Computed values

Task: estimate the r²SCAN+SOC result for LaAuSb (No. 194).
Answer: theoretical energy gap 0.00 eV

Task: estimate the PBEsol+DMFT result for SrFeAlSe4 (No. 125) (P = 2 GPa).
Answer: largest lasting magnetic moment of any d shell in the paramagnetic regime 3.207 Bohr magnetons and maximum equal-time d-shell moment 3.317 Bohr magnetons

Q: What does GFN1-xTB (tight binding) give for Ti3VN4 (No. 65) (-2.25% equibiaxial strain in (001))?
A: The volume per atom is 8.3 A^3/atom.

Task: estimate the r²SCAN result for FeMg6Ge2 (No. 189) (-1.5% equibiaxial strain in (11-20)).
Answer: net spin moment 0.23 Bohr magnetons per atom

Task: estimate the SevenNet-l3i5 (machine-learned potential) result for ZrCo3 (No. 221) (lattice fixed to that of ZrIr3).
Answer: K0 65 GPa

Task: estimate the GGA-PBEsol result for ZnInAlSeTe3 (No. 1).
Answer: harmonic mean of the directional hole effective masses 0.251 m_0

Task: estimate the HSE result for Ga5NPAs3 (P1) (P1 order with 45% unlike pairs).
Answer: theoretical energy gap 0.72 eV

Task: estimate the GGA-PBEsol result for Sb2TeO6 (No. 41).
Answer: harmonic mean of the directional hole effective masses 1.094 m_0 and median energy of optical transitions 5.432 eV

Task: estimate the PET-OMat-S+D3(BJ) (machine-learned potential) result for Li6AsBi (No. 187).
Answer: Hill shear modulus 29.36 GPa, aggregate Young's modulus Y (VRH) 68.02 GPa, stiffness matrix element C11 85.46 GPa, stiffness matrix element C12 19.48 GPa, stiffness matrix element C13 -2.68 GPa and stiffness matrix element C33 99.81 GPa

Task: estimate the SG4 result for YbAu3B2 (No. 191).
Answer: heat of formation 0.06 eV atom⁻¹

Q: What does r²SCAN+SOC give for Ag2Ni (No. 164) (lattice fixed to that of Pt2Ni)?
A: The D(E) averaged from about 0.2 eV below to about 0.2 eV above EF is 0.617 states/eV per atom.

Task: estimate the HSE06+BSE result for Ba2CN2Cl2 (No. 12) (lattice fixed to that of Eu2CN2Cl2).
Answer: binding energy of the first direct exciton 1.081 eV and refractive index at 589 nm including excitonic effects 2.018

Q: What does GGA-PBEsol give for Sc4SbS3 (No. 139) (lattice fixed to that of Sc4AsS3)?
A: The D(E) averaged from about 0.2 eV below to about 0.2 eV above EF is 0.434 states/eV per atom.

Task: estimate the GGA-PBEsol result for Ti2CoVSi2 (R3m) (remark: without LO-TO splitting).
Answer: top zone-centre optical mode 432 cm⁻¹

Task: estimate the PBEsol+SOC result for HoFe3B2 (P6/mmm) (remark: doubtful: a reported test of magnetic order or of stability may not show what is said of it).
Answer: net spin moment 1.11 Bohr magnetons per atom

Q: What does r²SCAN give for NaCu2VS4 (No. 111) (uniaxially strained by +1.2% along [110])?
A: The electron effective mass m* is 2.90 m_0.

In the lab, Lu2Si2O7 (C2/m) at ambient pressure shows a volume of 12.51 Å³/atom (293 K, diffraction).
Task: estimate the GGA-PBEsol result for thortveitite-type lutetium disilicate (P = 3 GPa).
Answer: volume per atom 12.3 A^3/atom

Task: estimate the vdW-DF-cx result for CrPt3Se8 (C2/m).
Answer: net spin moment 0.23 Bohr magnetons per atom

Q: What does PBE0 give for Ba2FeH6 (Fm-3m)?
A: The theoretical Eg^dir is 3.934 eV and the median energy of optical transitions is 9.745 eV.

Task: estimate the SevenNet-l3i5 (machine-learned potential) result for CaBAsO5 (P3121) (remark: without LO-TO splitting).
Answer: top zone-centre optical mode 1142 cm⁻¹

Q: What does r²SCAN give for Y2Co4Si3P (No. 99)?
A: The heat of formation is -0.87 eV atom⁻¹.

Task: estimate the PBEsol+DMFT result for ordered Zr0.5Ti0.5PtSi (No. 115).
Answer: largest lasting magnetic moment of any d shell in the paramagnetic regime 0.000 Bohr magnetons and maximum equal-time d-shell moment 1.566 Bohr magnetons

Task: estimate the r²SCAN+D3(BJ) result for PNO2F6 (C2/m) (+2% biaxial strain in the (001) plane).
Answer: theoretical density 2.722 g/cm^3, ⟨dNN⟩ 1.472 angstrom, shortest F–neighbor distance in the first coordination shell 1.610 angstrom, first-shell F bond distance (max.) 1.624 angstrom and out-of-plane strain ε⊥ for the (001) orientation -1.246 %

Task: estimate the vdW-DF2 result for Nb8Fe (No. 69).
Answer: D(E) averaged from about 0.2 eV below to about 0.2 eV above EF 1.000 states/eV per atom

Q: What does MN12-SX give for C6H3F3 (No. 15) (P = 1 GPa)?
A: The theoretical Eg^dir is 5.666 eV.

Task: estimate the MACE-MPA-0 (machine-learned potential) result for CaFeRhP2 (No. 119) (remark: without LO-TO splitting).
Answer: top zone-centre optical mode 310 cm⁻¹

Q: What does HSE give for Ti2NiLi5 (No. 139)?
A: The theoretical energy gap is 0.00 eV.

In the lab, unstrained PbO2 (P42/mnm) shows a volume of 13.88 Å³/atom (diffraction).
Q: What does r²SCAN+rVV10 give for β-PbO2 (P42/mnm) (+3% biaxial strain in the (001) plane)?
A: The volume per atom is 14.7 A^3/atom.

Task: estimate the HSE12s result for PdCu2Ag (No. 123).
Answer: volume per atom 14.2 A^3/atom

In experiments on UPt2Si2 (tetragonal CaBe2Ge2-type, P4/nmm), the ordered moment is 1.93 μB (single crystal, for U, 2.3 K, unpolarized neutron diffraction).
Q: What does mBEEF give for UPt2Si2 (No. 139)?
A: The largest atomic spin magnetic moment is 2.316 Bohr magnetons.

Q: What does GGA-PBEsol give for ScAgO2 (P3m1) (remark: doubtful)?
A: The harmonic mean of the directional hole effective masses is 4.145 m_0.

Q: What does WC give for Zr6AuBi2 (No. 189)?
A: The D(E) averaged from about 0.2 eV below to about 0.2 eV above EF is 0.698 states/eV per atom.